Computed values

| Crystal | Space group | Case | Theory | Remark | Result | expt. |
|---|---|---|---|---|---|---|
| BiScSe2Te | R3m | sheet, 1 layer | PBE+D3(BJ) | doubtful | EA 4.9 eV | - |
| (110) CaCl2 surface | Fm-3m | thickness t = 4.7 Å | GGA-PBE | - | ionization potential (IP) 6.6 eV | - |
| BiSbSe3 | R3m | - | PBEsol+D3 | - | Hill shear modulus 30.75 GPa; Hill Young's modulus E_H 77.11 GPa; C11 102.2 GPa; C12 28.30 GPa; C13 36.81 GPa; C33 67.16 GPa | - |
| (110) D03 Fe3Ga surface | - | thickness t = 8.0 Å | LDA | - | work function Φ 5.0 eV | - |
| (11-20) R8 Si surface | R-3 | d_slab = 11.7 Å, hydrogen termination | LDA | - | EA 4.0 eV | - |
| V2CO | R-3m | - | GGA-PBEsol | - | volume 9 Å³/atom | - |
| rock-salt ScN | Fm-3m | Ba substituting for Sc, 1 in 16 | GGA-PBE | - | energy of substitution 8.3 eV | - |
| (11-20) InGaAlAs3 surface | P3m1 | thickness t = 8.3 Å | HSE | - | calculated electronic band gap 1.8 eV | - |
| (11-20) MgCdS2 surface | P3m1 | thickness t = 8.1 Å | r2SCAN+D4 | - | calculated electronic band gap 3.0 eV | - |
| alpha-GaAsO4 | - | - | GGA-PBEsol | - | volume 14 Å³/atom | volume = 13.63 Å³/atom (293 K, diffraction) |
| A15 Nb3Sn | Pm-3n | Cd substituting for Sn, 1 in 8 | r2SCAN+rVV10 | doubtful | density of states within about 0.4 eV of the Fermi energy 1.068 states/eV per atom | - |
| TaTiSi2 | - | (010) thin film, thickness ≈ 10 Å, indices referred to the ordered cell, Hf substituted for the outermost Ta | GGA-PBEsol | - | electronic DOS g(E_F) 0.718 states/eV per atom | - |
| CaC2 | I4/mmm | (001) surface, 12.7 Å film | PET-OMat-S (machine-learned potential) | - | surface energy σ 0.7 J/m² | - |
| Bi2Sb2SeTe5 | C2/m | - | PET-MAD-S 1.6+D3(BJ) (machine-learned potential) | - | volume 33 Å³/atom | - |
| Y2TaNbO8 | P1 | P-on-O substitution (site 3 of 8), 1 of 16 replaced | GGA-PBEsol | - | total spin magnetic moment of the cell 1 μ_B; maximum local spin moment 0.212 μ_B | - |
| (001) CrTe surface | Fm-3m | thickness t = 14.3 Å | r2SCAN+rVV10 | doubtful: it includes the strain energy of another functional's geometry | surface energy σ 0.6 J/m² | - |
| InGa4P5 | Cm | neutral vacant P site (site 4 of 5), 30-atom simulation cell, with respect to the elemental phases | GGA-PBEsol | doubtful | defect formation energy 3.3 eV | - |
| Ba2HfZrO6 | P4/mmm | neutral F at an interstitial site, calculated in a cell of 30 atoms | r²SCAN | - | total spin magnetic moment of the cell 1 μ_B; maximum local spin moment 0.625 μ_B | - |
| (0001) Fe3Sn surface | P63/mmc | thickness t = 6.4 Å | WC | - | magnetic moment per atom 1.7 μB/atom | - |
| LuScSiGeO7 | P1 | - | GGA-PBE | - | heat of formation -2.9 eV/atom | - |
| GaAlN2 | Pm | neutral vacant N site (site 3 of 8), calculated in a cell of 32 atoms | GGA-PBEsol | - | average outward breathing displacement of the defect's nearest neighbours -0.074 angstrom; maximum atomic displacement in the host lattice 0.091 angstrom | - |
| FeSb2 | - | (001) thin film, t ≈ 8 Å, outermost Fe atoms replaced with Co | GGA-PBE | - | average nearest-neighbor distance 2.497 angstrom; z_max − z_min of the atomic positions 6.488 angstrom; first-neighbor distance from a substitutional site to the film's host atoms 2.444 angstrom | - |
| ScInN2 | P3m1 | (11-20) surface, 3.5 Å film | optB88-vdW | - | ionization potential (IP) 4.8 eV | - |
| HfZr3S8 | P1 | - | GGA-PBEsol | - | electron band mass 0.71 m₀ | - |